Computed values

When tetragonal EuGa3Al [I4mm] (+0.8% uniaxial strain along [001]) is calculated with GGA-PBE, the lattice constant a is 4.421 Å, the lattice constant c is 10.73 Å, the density is 6.146 g/cm³, the mean distance to the nearest neighbour is 2.720 Å, the shortest distance from Al to its first shell of neighbours is 2.510 Å and the longest distance from Al to its first shell of neighbours is 2.618 Å.

When Si3GeO8 [C2] is calculated with r²SCAN, the hole mass (harmonic mean over directions) is 2.380 m_e.

We ran r²SCAN on rhombohedral ordered Cd0.2Hg0.8S [R3m] (remark: doubtful: the gap is so narrow that the bands may be crossed or inverted) and found that its calculated smallest direct gap is 0.061 eV.

When trigonal Ba2SrO3 [P-3m1] (at 2 GPa) is calculated with SevenNet-l3i5 (machine-learned potential), the volume is 20.0 Å³/atom.

When CdCuPF [P-6m2] is calculated with PET-MAD-S 1.6 (machine-learned potential) (remark: without LO-TO splitting), the top optical phonon is 333 cm-1.

We ran GGA-PBE on rhombohedral W3Mo3Co7 [R3m] (+2% uniaxial strain along [0001]) and found that its density of states within about 0.4 eV of the Fermi level is 1.155 states/eV per atom, its spin polarisation near the Fermi level is -4.90 % and its largest spin moment on one atom is 0.884 μB.

When tetragonal Ba2TiTaO6 [P4/mmm] (on the lattice of Pb2TiTaO6) is calculated with AM05, the density of states within about 0.2 eV of the Fermi level is 0.197 states/eV per atom.

When AuCu3-type lanthanum tristannide (+2.25% uniaxial strain along [001]) is calculated with GGA-PBEsol, the density is 7.700 g/cm³, the mean distance to the nearest neighbour is 3.321 Å, the shortest distance from Sn to its first shell of neighbours is 3.321 Å, the longest distance from Sn to its first shell of neighbours is 3.372 Å and the mean transverse strain is -0.727 %.

We ran r²SCAN on Na3TaS4 [I-43m] and found that its hole mass (harmonic mean over directions) is 0.865 m_e.

When monoclinic Ga4Al2PAs5 [Cm] is calculated with GGA-PBEsol, the hole mass (harmonic mean over directions) is 0.145 m_e.

We ran MACE-MPA-0 (machine-learned potential) on rhombohedral BiSb7 [R3m] and found that its elastic constant C44 is 15.50 GPa, its Poisson's ratio (Hill average) is 0.320, its longitudinal speed of sound in a polycrystal is 2.863 km/s, its transverse speed of sound in a polycrystal is 1.473 km/s and its elastic Debye temperature is 153.0 K.

When orthorhombic Ti2TaAl3 [Pmmm] (+3% biaxial strain in the (100) plane) is calculated with revTPSS, the density of states within about 0.2 eV of the Fermi level is 0.679 states/eV per atom.

We ran PBE+SOC on orthorhombic PtNiGe2 [Pmc2_1] (-2.4% uniaxial strain along [010]) and found that its density of states within about 0.2 eV of the Fermi level is 0.265 states/eV per atom.

We ran GGA-PBE on rhombohedral CuBiSe2 [R3m] (remark: doubtful: it includes the strain energy of another functional's geometry) and found that its energy of formation is -0.09 eV/atom. As measured, CuBiSe2 (phase not stated) has a formation enthalpy of -105.9 kJ/mol (298 K, EMF).

When Rb2CdSnIBr5 [Pmmm] is calculated with PET-OMat-S (machine-learned potential) (remark: without LO-TO splitting), the top optical phonon is 141 cm-1.

When orthorhombic MnCoNi2 [Pmmm] (-2% uniaxial strain along [100]) is calculated with GGA-PBEsol, the lattice constant a is 2.413 Å, the lattice constant b is 3.542 Å, the lattice constant c is 4.932 Å, the density is 9.111 g/cm³, the mean distance to the nearest neighbour is 2.413 Å and the shortest distance from Co to its first shell of neighbours is 2.413 Å.

We ran GGA-PBEsol on Al2NP [P3m1] (-1% biaxial strain in the (0001) plane) and found that its volume is 14.8 Å³/atom.

We ran optB86b-vdW on orthorhombic CoCuSn8 [C222] and found that its calculated band gap is 0.00 eV.

We ran B3LYP on tetragonal CdHgSeTe [I-4m2] (remark: doubtful: the run may have ended in a false, metastable or unconverged electronic or spin state) and found that its calculated smallest direct gap is 0.377 eV.

When antiperovskite Mn3AlC (on the lattice of Mn3GaC) is calculated with r2SCAN+rVV10, the density of states within about 0.2 eV of the Fermi level is 0.522 states/eV per atom, the spin polarisation near the Fermi level is -36.64 % and the largest spin moment on one atom is 3.269 μB. Experimentally, unstrained Mn3AlC (perovskite type, Pm-3m) has an ordered moment of 1.25 μB (for Mn).

We ran GGA-PBEsol on hexagonal BP (boron phosphide) [P6_3/mmc] (+1% uniaxial strain along [1-100], other dimensions held) and found that its calculated band gap is 0.00 eV. In experiments on unstrained BP (F-43m), the band gap is 2.1 eV.

When Rh3Pb2S2 [R-3m] is calculated with GGA-PBE, the density of states within about 0.2 eV of the Fermi level is 0.525 states/eV per atom.

We ran PBEsol+D3(BJ) on hexagonal ordered GaSe0.5S0.5 [P6_3mc] and found that its mean electron mass is 0.44 m_e.

We ran MACE-MPA-0 (machine-learned potential) on orthorhombic NbVN2 [Pmma] and found that its shear modulus (Hill average) is 138.8 GPa and its Young's modulus (Hill average) is 359.1 GPa.

When orthorhombic CuInSTe [I2_12_12_1] is calculated with PET-OMat-S (machine-learned potential) (remark: without LO-TO splitting), the top optical phonon is 259 cm-1.

We ran HSEsol on rhombohedral Mn4O3S3 [R32] (+3% biaxial strain in the (0001) plane, other dimensions held) and found that its net moment is 0.00 μB/atom.

When tetragonal PtCu2Al3 [P4/mmm] is calculated with MACE-MPA-0 (machine-learned potential), the lowest optical phonon at the zone centre (negative if imaginary) is 81.40 cm⁻¹.

We ran GGA-PBE on RbLaMn4As4 [C2/m] (+2.25% shear strain between [010] and [001]) and found that its net moment is 0.00 μB/atom.

When monoclinic Au3CuIn4 [P2/m] is calculated with GGA-PBEsol, the volume is 21.0 Å³/atom.

When monoclinic Au3CuSn4 [P2/m] is calculated with PET-MAD-S 1.6 (machine-learned potential) (remark: without LO-TO splitting), the top optical phonon is 191 cm-1.

When monoclinic MgMnSe2 [Cm] (+1.5% biaxial strain in the (001) plane) is calculated with PET-OMat-S+D3(BJ) (machine-learned potential), the volume is 25.5 Å³/atom.

We ran r²SCAN on triclinic MgTiS3 [P1] (+0.75% shear strain between [100] and [010]) and found that its energy relative to the unstrained cell is 0.115 meV/atom and its shear stress is 0.199 GPa.